First-principles data

Compound & Space group & Case & measured & Functional & Result \\
\hline
cerium hexaboride & Pm$\bar{3}$m, no. 221 & - & formation enthalpy -351.46 kJ/mol, or -0.52038 eV/atom (298 K) & vdW-DF2 & formation energy -0.5 eV per atom \\
cubic perovskite potassium nickel trifluoride & - & - & shear modulus 45.6 GPa (perovskite, 298 K, Hill average of measured single-crystal constants, ultrasonic pulse), Poisson's ratio 0.273 (cubic perovskite, 298 K, Hill average of measured single-crystal elastic constants, ultrasonic pulse) & PBE0 & isotropic shear modulus 43.8 GPa; isotropic Young's modulus 111 GPa; isotropic Poisson's ratio 0.274; elastic constant C11 154 GPa; elastic constant C12 46.3 GPa; elastic constant C13 46.3 GPa \\
titanite (calcium titanium silicate) & C2/c, no. 15 & - & bulk modulus 131.4 GPa (titanite structure, A2/a, isothermal, high-pressure phase, fit to data above 3.6 GPa, K' fixed at 4, high-pressure X-ray diffraction) & PBEsol, Reuss's bound, as under hydrostatic pressure & bulk modulus 124 GPa \\
almandine (Fe$_3$Al$_2$Si$_3$O$_{12}$) & - & - & - & DFT-HSE06 & spin moment of Fe 3.58 μB \\
K$_2$Ce(PO$_4$)$_2$ & I4$_1$/amd, no. 141 & - & a = 7.032, c = 16.68 Å (diffraction) & r²SCAN+rVV10 & lattice constant a 6.841 Å; lattice constant c 17.618 Å \\
GdFeO3 & Pnma & - & saturation moment per atom 0.0098 μB (orthoferrite, in a saturating field, weak ferromagnetic moment of canted antiferromagnet) & DFT (LDA) & magnetic moment 0.2 μB per atom \\
TlInP2Se6 & P-1 & on the r2SCAN+rVV10 structure & - & LAK & theoretical band gap 2.1 eV \\
Ni & Fm-3m & - & ordered moment 0.6 μB (fcc, for Ni, 0 K, neutron diffraction) & optB88-vdW & spin moment of Ni 0.64 μB \\
lithium hydroxide & P4/nmm, no. 129 & - & formation enthalpy -484.9 kJ/mol, or -1.675 eV/atom (tetragonal, 298 K) & vdW-DF2 & formation energy -1.7 eV per atom \\
siderite (ferrous carbonate) & R$\bar{3}$c, no. 167 & - & - & vdW-DF-cx & theoretical band gap 0.2 eV \\
rutile NiF2 & P42/mnm & - & band gap 9.0 eV & r²SCANh & theoretical least direct gap 5.09 eV \\
Zr$_3$Al & Pm$\bar{3}$m, no. 221 & - & - & DFT-HSE06 & formation energy -0.3 eV per atom \\
epsilon-FeSi & P213 & - & band gap 0.07 eV (cubic B20, single crystal, infrared reflectivity) & HSE06+D3 & theoretical band gap 0.3 eV \\
platinum & Fm$\bar{3}$m, no. 225 & - & a = 3.92 Å (fcc) & AM05 & lattice constant a 3.908 Å \\
hausmannite (trimanganese tetroxide) & - & - & a = 8.14 Å (α, hausmannite, tetragonal, large F-centred cell, approximate, X-ray diffraction) & LAK & lattice constant a 5.814 Å; lattice constant c 9.530 Å \\
dichromium nitride & P$\bar{3}$1m, no. 162 & - & formation enthalpy -25.2 kcal/mol (hexagonal) & r²SCANh & formation energy -0.4 eV per atom \\
CrB-type nickel monoboride & - & - & volume 8.02 Å³/atom (diffraction) & MS2 & volume 8 Å³ per atom \\
cubic yttrium(III) oxide & - & - & band gap 5.6 eV (approximate value) & PBE+D3 & theoretical band gap 4.2 eV \\
Na$_3$Si$_{17}$ & Fd$\bar{3}$m, no. 227 & - & - & vdW-DF2 & volume 21 Å³ per atom \\
lanthanum hexaboride & Pm$\bar{3}$m, no. 221 & - & C44 90.1 GPa (single crystal, 300 K, sound velocity) & LAK & elastic constant C33 486 GPa; elastic constant C44 94.5 GPa; elastic constant C66 94.5 GPa \\
half-Heusler titanium cobalt antimonide & - & - & - & r²SCAN+D4 & formation energy -0.7 eV per atom \\
zircon-type gadolinium vanadate & - & - & - & LAK & spin moment of Gd 6.93 μB \\
orthorhombic barium bromide & - & - & a = 8.276, b = 4.956, c = 9.919 Å (diffraction, on the paper's own axes) & PBE0 & lattice constant a 8.322 Å; lattice constant b 5.027 Å; lattice constant c 9.998 Å \\
rock-salt SnTe & Fm-3m & - & formation enthalpy -60.7 kJ/mol (298 K) & optB88-vdW & formation energy -0.3 eV per atom \\